Computed values

Formula  Symmetry  Theory  Remark  Debye temperature ΘD from the average sound velocity [K]  experiment
rhombohedral InAlGa2O6  #146  SevenNet-l3i5 (machine-learned potential)  -  560.9  -
tetragonal Li2Zn2AsP  #115  r²SCAN  -  451.6  -
rhombohedral Cd2SiGeO6  #148  MACE-MPA-0 (machine-learned potential)  -  577.9  -
monoclinic In2Sc3N5  #12  PET-MAD-S 1.6 (machine-learned potential)  -  654.6  -
orthorhombic Ga2Al2As3Sb  #25  PET-OMAD-S (machine-learned potential)  -  312.4  -
AuAg9Bi2  Cmmm  PET-MAD-S 1.6 (machine-learned potential)  -  157.3  -
trigonal Cs4Tl3InI8  #164  PET-OMAD-S (machine-learned potential)  -  85.01  -
orthorhombic MgZn2HgSe4  #25  PBE  -  216.7  -
Si3Ge  P-4m2  r²SCAN  -  547.0  -
trigonal Cd8Se3STe4  #156  PET-MAD-S 1.6 (machine-learned potential)  -  161.0  -
orthorhombic In4PAs3  #38  PBEsol  doubtful  230.6  -
tetragonal TiSnO4  #119  PBE  -  435.3  -
monoclinic Sn2Ge2SeTe3  #8  PBE  -  188.1  -
monoclinic Pb7S6Se  #12  PBE  -  218.9  -
Ga3AlN2P2  Cmm2  LDA  -  521.0  -
monoclinic Cs2CrFeCl6  #12  SevenNet-l3i5 (machine-learned potential)  -  125.9  -
orthorhombic Ba2SnPbZr4O12  #38  MACE-MPA-0 (machine-learned potential)  -  402.7  -
monoclinic In2Ga3As2N3  #5  PBEsol  doubtful  378.4  -
rhombohedral CsRbO6Cl2  #160  PBE  -  151.9  -
tetragonal Li2ZnCdAs2  #115  PBE  -  324.1  -
PtBi2  I4/mmm  PBEsol  -  129.7  PtBi2 (cubic beta phase, Pa-3): Debye temperature 199 K (single crystal, calorimetric, relaxation calorimetry)
CdHg3Te4  P-43m  PET-MAD-S 1.6 (machine-learned potential)  -  109.8  -
monoclinic Pb2SnS2Se  #8  PBE  -  199.3  -
rhombohedral CdHg3Zn4Se8  #160  Stillinger-Weber (force field)  -  217.8  -